Compound; Symmetry; Case; observed; Functional; Remark; Calculated lowest direct bandgap [eV]
Sr2TiSnO6; P4/mmm; -; -; DFT (LDA); -; 3.087
tetragonal BaTiO3; P4mm; -; smallest direct gap 3.13 eV (tetragonal, single crystal, 298 K, from k^2 extrapolation, optical absorption edge); DFT (PBE); -; 2.343
tetragonal Bi2ScAlO6; P4/mmm, tetragonal; 4 GPa; -; DFT (r2SCAN); -; 1.505
orthorhombic HfZrTi2O8; C222, orthorhombic; (100)-plane biaxial strain: +2%; -; hybrid DFT (HSE06); -; 3.765
orthorhombic ZnHgSSe; Pmm2, orthorhombic; (001)-plane biaxial strain: -1.5%; -; PBE+D3(BJ); doubtful: the gap is so narrow that the bands may be crossed or inverted; 0.112
β-TaNO; P21/c; -3.6% uniaxial strain along [001]; unstrained TaNO (P21/c): smallest direct gap 2.67 eV (powder, optical); DFT (LDA); -; 1.839
orthorhombic Cd4PTe2Br; Pmm2, orthorhombic; -; -; PW91; -; 0.311
rhombohedral ordered Sc0.75Ga0.25N; R-3m, rhombohedral; (0001)-plane biaxial strain: -3.6%; -; DFT (r2SCAN); -; 1.609
monoclinic Hf2ZrGeO8; P2/m, monoclinic; -; -; DFT (PBEsol); -; 2.574
tetragonal CdSn3O4; P4mm, tetragonal; -; -; HSE06@PBE; -; 1.807
CdI2; -; sheet; -; HSE06@PBE; -; 3.566
trigonal HfSSe; P3m1, trigonal; +2% axial strain along [11-20] at fixed cross-section; -; hybrid DFT (HSE06); -; 2.273
trigonal Mo2S2SeTe; P3m1, trigonal; -; -; DFT (LDA); -; 1.294
tetragonal MgTiO3; P4mm, tetragonal; 5 GPa; MgTiO3 (R-3) at ambient pressure: band gap 3.7 eV (298 K); WC; -; 3.122
InGaSSe; P-6m2; -; -; hybrid DFT (HSE06); -; 1.617
rhombohedral BaSrTi2O6; R3m, rhombohedral; (0001)-plane biaxial strain: -1%; BaSrTi2O6 (alloy, Pm-3m): smallest direct gap 3.96 eV (film, optical transmittance); RPBE; -; 2.025